{"compound": "cubic cobalt monoxide", "space_group": "Fm3̄m, cubic", "method": "PET-OMATPES (a learned potential that was trained on r²SCAN), at its own relaxed structure and not DFT's", "volume per atom [Å3/atom]": 9.3, "measured": "volume = 9.71 Å³/atom (diffraction)"}
{"compound": "Li2In2GeSe6", "space_group": "Cc", "system": "on the r2SCAN+rVV10 structure", "method": "G0W0@HSE06", "computed smallest direct band-gap energy Eg,dir [eV]": 2.90, "measured": "band gap = 2.3 eV (powder)"}
{"compound": "Ba2NiWO6", "space_group": "Fm-3m", "method": "HSE06", "θ_Debye [K]": 438}
{"compound": "cerium orthophosphate", "space_group": "P2₁/c, monoclinic", "method": "HSE06", "isotropic shear modulus [GPa]": 53.7, "tensile modulus (isotropic) [GPa]": 139, "isotropic transverse contraction ratio": 0.297, "elastic stiffness constant C11 [GPa]": 249, "elastic stiffness constant C12 [GPa]": 74.0, "elastic stiffness constant C13 [GPa]": 73.8, "measured": "shear modulus = 58 GPa (polycrystal), Young's modulus = 150 GPa (polycrystal)"}
{"compound": "NaCl-type ytterbium(II) sulfide", "method": "MS2", "remark": "without LO-TO splitting", "highest phonon wavenumber at q = 0 (without LO–TO splitting) [1/cm]": 242, "measured": "zone-centre TO phonon = 203 cm⁻¹ (77 K, IR)"}
{"compound": "samarium orthochromite", "space_group": "Pnma, orthorhombic", "method": "vdW-DF3-opt2", "formation energy per atom [eV atom⁻¹]": -2.99}
{"compound": "beta-ferrous sulphate", "method": "PBE0", "remark": "in its own antiferromagnetic order", "magnetization M [μ_B/atom]": 0.00}
{"compound": "Ag2 O2 Pd1", "space_group": "Immm, orthorhombic", "method": "AM05", "volume per atom [Å3/atom]": 13.4, "measured": "volume = 13.56 Å³/atom (diffraction)"}
{"compound": "c-boron monoarsenide", "method": "revPBE+D3", "remark": "without LO-TO splitting", "highest phonon wavenumber at q = 0 (without LO–TO splitting) [1/cm]": 710, "measured": "highest zone-centre phonon = 698 cm⁻¹ (zinc blende, single crystal, 294 K, Raman spectroscopy)"}
{"compound": "D022 VPt₃", "space_group": "I4/mmm, tetragonal", "method": "r²SCAN+rVV10", "remark": "in its own antiferromagnetic order", "magnetization M [μ_B/atom]": 0.00, "measured": "saturation moment per atom = 0.025 μB (4.2 K, high-field magnetization to 150 kOe)"}
{"compound": "bixbyite scandium(III) oxide", "method": "r²SCAN+D3", "bulk modulus B0 [GPa]": 186, "measured": "bulk modulus = 198 GPa (single crystal, equation of state)"}
{"compound": "Mn5Si3-type Zr₅Si₃", "space_group": "P6₃/mcm, hexagonal", "method": "SCAN", "speed of sound for longitudinal waves [km s⁻¹]": 6.57, "transverse sound velocity [km s⁻¹]": 3.90, "θ_Debye [K]": 479, "measured": "Debye temperature = 434 K (calorimetric, low-temperature specific heat)"}
{"compound": "Bi1 Cu3 S3", "space_group": "P2₁2₁2₁, orthorhombic", "method": "HSE06+D3", "highest vibrational frequency at Γ including longitudinal-transverse optical splitting [1/cm]": 367}
{"compound": "Cd1 I6 Tl4", "space_group": "P4/mnc, tetragonal", "system": "on the r2SCAN+rVV10 structure", "method": "HSE06", "computed band gap [eV]": 2.61, "measured": "band gap = 2.8 eV"}
{"compound": "terbium tetraboride", "space_group": "P4/mbm, tetragonal", "method": "rVV10", "isotropic shear modulus [GPa]": 143, "tensile modulus (isotropic) [GPa]": 339, "isotropic transverse contraction ratio": 0.185, "elastic stiffness constant C11 [GPa]": 439, "elastic stiffness constant C12 [GPa]": 78.3, "elastic stiffness constant C13 [GPa]": 39.4}
{"compound": "Ge1 Li2 Pb1 S4", "space_group": "I4̄2m, tetragonal", "method": "r²SCAN+rVV10", "formation energy per atom [eV atom⁻¹]": -0.96}
{"compound": "rock-salt rubidium chloride", "space_group": "Fm3̄m, cubic", "system": "on the r2SCAN+rVV10 structure", "method": "HISS", "computed smallest direct band-gap energy Eg,dir [eV]": 7.02, "measured": "band gap = 8.5 eV (NaCl structure)"}
{"compound": "lutetium monosilicide", "space_group": "Cmcm, orthorhombic", "method": "r²SCANh", "a-axis length [Å]": 4.137, "unit-cell edge length b [Å]": 10.245, "lattice parameter c [Å]": 3.755, "measured": "a = 4.15, c = 3.75 Å (on the paper's own axes)"}
{"compound": "hcp Tm", "space_group": "P63/mmc", "method": "B3LYP", "elastic stiffness constant C33 [GPa]": 78.1, "elastic stiffness constant C44 [GPa]": 26.5, "elastic stiffness constant C66 [GPa]": 29.7, "measured": "C33 = 81.5 GPa (ultrasonic velocities at room temperature), C44 = 28.2 GPa (ultrasonic velocities at room temperature)"}
{"compound": "In1 Na1 Te2", "space_group": "I4/mcm, tetragonal", "system": "on the r2SCAN+rVV10 structure", "method": "LC-ωPBE", "computed band gap [eV]": 5.63}
{"compound": "B6 Ba2 H4 O13", "space_group": "P2₁, monoclinic", "method": "r²SCAN+rVV10", "volume per atom [Å3/atom]": 9.8, "measured": "volume = 9.86 Å³/atom (296 K, diffraction)"}
{"compound": "orthorhombic perovskite neodymium scandium oxide", "method": "PBEsol", "elastic stiffness constant C33 [GPa]": 288, "elastic stiffness constant C44 [GPa]": 86.0, "elastic stiffness constant C66 [GPa]": 103}
{"compound": "B1 Br3 O7 Pb7", "space_group": "C2/c, monoclinic", "system": "on the r2SCAN structure", "method": "PBE0", "computed band gap [eV]": 3.49}
{"compound": "cristobalite-type BPO4", "space_group": "I-4", "method": "PBEsol", "volume per atom [Å3/atom]": 10.6, "measured": "volume = 10.38 Å³/atom (diffraction)"}